A film, in (100) orientation, of VTaC2 (around 13 Å in thickness) was studied in HSE06, where its work function equals 3.81 eV. Within PBEsol, MoRh8 in I4/mmm is found to have a formation energy of -0.13 eV/atom. The (110) surface of YPdGe2 in P21/m (8.6 Å film) was studied in optPBE-vdW, where its work function equals 4.17 eV. Within PBEsol, Ta3Mo2Rh in P4/mmm, no. 123 is found to have a density of states within about 0.4 eV of the Fermi level of 0.648 states/eV per atom. FrAgSnCl2F4 in C2, no. 5 was studied in r2SCAN, where its formation energy equals -2.12 eV/atom. Within WC, the neutral barium self-interstitial in Ba2PdAu6Si in R-3m, no. 166 (pure-element reservoirs, 30-atom supercell) (remark: doubtful: it includes the strain energy of another functional's geometry) is found to have a formation energy of -0.19 eV. Within r2SCAN, LaScSe2 in R-3m, no. 166 is found to have a density of states within about 0.2 eV of the Fermi level of 0.581 states/eV per atom and a mean Fermi velocity of 5.479 10⁵ m/s. AuAg2SiSe4(100) in I-42m, no. 121 (14.4 Å thin film) was studied in PBEsol, where its work function equals 5.70 eV. Within rev-vdW-DF2, a 2D sheet of orthorhombic antimony selenide in Pnma, no. 62 (layer count 1) is found to have a mean distance to the nearest neighbour of 2.727 Å, a height between the outermost atoms of 6.344 Å, a lattice constant a of 4.014 Å and a lattice constant b of 9.725 Å. Tantalum at the zirconium position in Zr2MnIr2NiAl2 in P-4m2, no. 115 (1 in every 8 substituted) was studied in PBEsol, where its density of states within about 0.4 eV of the Fermi level equals 0.528 states/eV per atom. The (100) surface of CsKS in P4/nmm (7.6 Å film) was studied in HSEsol (remark: doubtful: it includes the strain energy of another functional's geometry), where its surface energy equals 0.27 J/m2. Within TASK, Ti5V3Al2N6 in P3m1, no. 156 (remark: doubtful: the cells may be in different spin or electronic states, so their differences needn't come from the stated change) is found to have a density of states within about 0.4 eV of the Fermi level of 0.500 states/eV per atom. Within optB88-vdW, antimony at the tantalum position in hexagonal tantalum diboride (12.5% Sb substitution) is found to have a density of states within about 0.4 eV of the Fermi level of 0.344 states/eV per atom. Within r2SCAN, CoZnSn in Ama2, no. 40 is found to have a density of states within about 0.2 eV of the Fermi level of 0.524 states/eV per atom. Within r2SCAN+D3(BJ)-ATM, Mo substituting for Ti in Ti3AuH3 in Pm-3n (1 in 12) is found to have a substitution energy of 1.31 eV. Bi2SSeCl2 in P3m1 was studied in r2SCAN0, where its calculated widest gap near the Fermi level equals 2.933 eV and its calculated gap between filled and empty levels equals 2.933 eV. The (110) surface of Co2Hf3Si4 in C2/m (10.7 Å film) was studied in r2SCAN, where its density of states within about 0.2 eV of the Fermi level equals 0.570 states/eV per atom. Within r2SCAN, lead at the silicon position in monoclinic Pt3Si (1 in every 8 substituted) is found to have a substitution energy of 2.63 eV. AuIn in P63/mmc, no. 194 was studied in PET-OMat-S (machine-learned potential), where its volume equals 23.6 Å³/atom. NaCrSe2 in R3m was studied in r2SCAN+rVV10, where its calculated widest gap near the Fermi level equals 0.980 eV and its calculated gap between filled and empty levels equals 0.980 eV. Within HSE06, BaHOBr in Pnma, no. 62 is found to have a formation energy of -2.15 eV/atom. HfSnPtSe6 in Cm, no. 8 was studied in LDA, where its calculated band gap equals 0.73 eV. Within r2SCAN, chlorine at the sulfur position in Ti4C2SSe in P-6m2, no. 187 (1 in every 4 substituted) is found to have a substitution energy of 1.00 eV. Within HSE06, Ta2WSnS8 in P1 is found to have a density of states within about 0.4 eV of the Fermi level of 0.282 states/eV per atom. Within LDA, silver at the antimony position (site 2 of 2) in GST124 in R3m, no. 160 (1 in every 8 substituted) is found to have a calculated widest gap near the Fermi level of 0.316 eV and a calculated gap between filled and empty levels of 0.000 eV. Within HSEsol+SOC, BaIrPdIn2(100) in P4/nmm, no. 129 (7.0 Å thin film) is found to have a density of states within about 0.2 eV of the Fermi level of 0.558 states/eV per atom. Within LDA, a neutral indium vacancy (site 5 of 5) in In5Al3As8 in Pm, no. 6 (pure-element reservoirs, 32-atom supercell) (remark: doubtful: it includes the strain energy of another functional's geometry) is found to have a formation energy of 3.55 eV. Within r2SCAN+D3(BJ)-ATM, FrLiMgTe2 in I-4m2, no. 119 is found to have a hole mass (harmonic mean over directions) of 0.662 m_e. Within HSE06, Ga3AlN4 in Fmm2, no. 42 is found to have a calculated widest gap near the Fermi level of 3.611 eV and a calculated gap between filled and empty levels of 3.611 eV. In the lab, Ga3AlN4 (alloy, P63mc) shows a band gap of 3.95 eV (film, 106 nm, 300 K, spectroscopic ellipsometry). Within r2SCAN, tantalum at the niobium position in NbPt6In in P4/mmm, no. 123 (1 in every 4 substituted) is found to have a density of states within about 0.4 eV of the Fermi level of 0.326 states/eV per atom. Within r2SCAN+D3(BJ), a neutral palladium vacancy in SrCa2Pd2 in P4/mbm, no. 127 (calculated in a cell of 30 atoms) is found to have a density of states within about 0.4 eV of the Fermi level of 0.455 states/eV per atom. HfPd6Zn5(010) in Cmmm, no. 65 (6.0 Å thin film) was studied in r2SCAN, where its mean distance to the nearest neighbour equals 2.671 Å, its distance between the film's outermost nuclei equals 4.351 Å and its shortest distance between two atoms equals 2.652 Å.